LaOH (Fddd), at 3 GPa
functional: optB88-vdW
electron band mass: 0.55 mₑ

CaTlBi (F-43m)
functional: PBE+D3
mean atomic volume: 34.5 Å³ per atom

Ta<sub>2</sub>TiCN<sub>2</sub> (Amm2)
functional: PET-MAD-S 1.6 (machine-learned potential)
lowest zone-centre optic mode frequency (negative when imaginary): 168.5 cm^-1

HfAu<sub>2</sub> (I4/mmm)
functional: PBE
density: 16.90 g/cm^3
mean nearest-neighbor separation: 2.920 Å
unit-cell edge length a: 3.578 Å
lattice constant c: 8.791 Å
average distance from the Hf site to its 10 nearest neighbors: 2.926 Å
experiment: a = 3.527, c = 8.663 Å (MoSi2 type)

CuPt-ordered InGaSb<sub>2</sub> (R3m), +1.2% biaxial strain in the (0001) plane
functional: PBE
mean atomic volume: 33.8 Å³ per atom

Ti<sub>2</sub>Ga<sub>3</sub> (P4/m)
functional: PBE
enthalpy of formation: -0.46 eV atom⁻¹

C54-TiSi<sub>2</sub>, -1.2% biaxial strain in the (001) plane
functional: PBE
unit-cell edge length a: 4.746 Å
unit-cell edge length b: 8.166 Å
lattice constant c: 8.598 Å
density: 4.148 g/cm^3
mean nearest-neighbor separation: 2.539 Å
minimum first-shell distance around Ti: 2.557 Å
experiment: TiSi2 (Fddd): a = 4.8, b = 8.268, c = 8.552 Å (diffraction, on the paper's own axes); unstrained TiSi2 (C54, Fddd): density 4.04 g/cm³

Ge<sub>2</sub>Bi<sub>2</sub>SeTe<sub>4</sub> (Cm)
functional: MACE-MPA-0 (machine-learned potential)
lowest zone-centre optic mode frequency (negative when imaginary): -107.1 cm^-1